Formula; Space group; Case; Method; Volume [Å³ per atom]; measured
HfSb; P213; -; PBEsol; 21.5; -
Fe7Zn2O12; Imm2, orthorhombic; -; r2SCAN+U; 10.8; -
K3Sr7V3O24S3F2; P3, trigonal; -; HSE06; 15.5; -
Ta3N2; Pbcn; -; r2SCAN; 12.3; -
MoLiO3; R3c, rhombohedral; -; vdW-DF3-opt2; 10.3; -
IrMg2O4; C2221, orthorhombic; -; r2SCAN; 10.9; -
ZnSO3·5H2O; P1, triclinic; -; r2SCAN+rVV10; 8.1; -
CuNbSiSb; P2, monoclinic; -; r2SCAN+rVV10; 18.6; -
TiCr2GaC2; P63/mmc; no spin; r2SCAN; 10.7; -
MnFe6In3GaTiO18; P312; -; r2SCAN+U; 11.3; -
RuTlO4; P2/c, monoclinic; -; HSE06; 12.3; -
LiNO3; P6322, hexagonal; -; r2SCAN; 10.1; -
IrPtBr7; C2/c, monoclinic; -; r2SCAN+rVV10; 27.2; -
V2Nb2Eu; P-3m1, trigonal; -; r2SCAN; 22.6; -
Ba2RhNbO6; Fm-3m; -; r2SCAN; 13.3; -
Pt3P4; P21/c, monoclinic; -; r2SCAN+rVV10; 15.8; -
In9B; C2/m, monoclinic; -; r2SCAN; 24.3; -
Ni12Ga7GeAs4; P1; -; r2SCAN; 13.3; -
HfInAuO5; C2/c, monoclinic; -; r2SCAN; 13.6; -
Ru2CaO5; Pnma, orthorhombic; -; r2SCAN; 10.8; -
L21 HfFe2Si; -; -; r2SCAN; 12.5; -
LiF; P63/mmc, hexagonal; -; r2SCAN; 8.0; LiF (Fm-3m): volume = 8.17 Å³/atom (diffraction)
BiSnBa; P-6m2, hexagonal; without spin polarization; r2SCAN; 38.6; -
Sn2NbTi; P1, triclinic; -; r2SCAN; 20.2; -
InCoF7; Imm2, orthorhombic; -; r2SCAN+U+rVV10; 16.5; -
Te; Pm-3m, cubic; -; r2SCAN+D4; 32.0; Te (P3221): volume = 33.77 Å³/atom (diffraction)
AlMn3MoAs4; Pm, monoclinic; -; r2SCAN+rVV10; 18.0; -
TiInO; P4/nmm, tetragonal; -; r2SCAN; 16.1; -
glaserite-type K3NaSe2O8; -; -; r2SCAN; 15.8; volume = 16.29 Å³/atom (diffraction)
Sn2LiK4N3; C2, monoclinic; -; r2SCAN; 31.6; -
Zr8O3N2; C2/m, monoclinic; -; r2SCAN; 14.8; -
V2Ta4Sr7O21; R32, rhombohedral; -; r2SCAN; 12.8; -